According to LDA, VWMoMn (P42/mmc) has a theoretical energy band gap of 0.00 eV. According to PBEsol+DMFT, tetragonal ordered FeSn<sub>0.8</sub>Si<sub>0.2</sub> (P4/mmm, tetragonal) has a theoretical energy band gap of 0.00 eV. At the HSE12s level, A15 Nb<sub>3</sub>Pt (-1% biaxial strain parallel to (110)) shows a theoretical energy band gap of 0.00 eV. When unstrained Nb3Pt (A15, Pm-3n) is measured, the band gap is 0 eV (a metal, no gap). According to HSE, hexagonal Sr<sub>3</sub>Ta<sub>2</sub>O<sub>3</sub>S<sub>4</sub> (P6<sub>3</sub>, hexagonal) (lattice fixed to that of Ba<sub>3</sub>Ta<sub>2</sub>O<sub>3</sub>S<sub>4</sub>) has a theoretical energy band gap of 0.00 eV. At the r²SCAN+D3(BJ) level, triclinic C<sub>6</sub>H<sub>2</sub>Ga<sub>2</sub>Cl<sub>2</sub>O<sub>4</sub> (P-1, triclinic) (uniaxial [100] strain of +0.8%) shows a theoretical energy band gap of 1.46 eV. At the GGA-PBEsol level, monoclinic Y<sub>8</sub>Te<sub>3</sub> (C2/m, monoclinic) shows a theoretical energy band gap of 0.00 eV. According to r²SCAN, Hf4MoWPb2 (P4/mmm) (+3% biaxial strain in the (100) plane) has a theoretical energy band gap of 0.00 eV. At the LDA level, rhombohedral Mo<sub>6</sub>Al<sub>7</sub> (R-3m, rhombohedral) shows a theoretical energy band gap of 0.00 eV. At the HSE level, beta-tungsten diphosphide (strained +1.2% in shear between [100] and [001]) shows a theoretical energy band gap of 0.00 eV. Experiment gives unstrained WP2 (Cmc21) a band gap of 0 eV (a metal, no gap). At the HSE06+D3(BJ) level, 4Hc-tantalum diselenide (strained +6.75% in shear between [11-20] and [0001]) shows a theoretical energy band gap of 0.00 eV. In the lab, unstrained TaSe2 (P63/mmc) shows a band gap of 0 eV (a metal, no gap). At the HSE level, orthorhombic ordered Sr<sub>2</sub>InZn<sub>3</sub>Sn<sub>1.5</sub>Ge<sub>2.5</sub> (Fmm2, orthorhombic) (-1.5% biaxial strain parallel to (001)) shows a theoretical energy band gap of 0.00 eV. According to HISS+SOC, SrAuBi (I41md) has a theoretical energy band gap of 0.00 eV.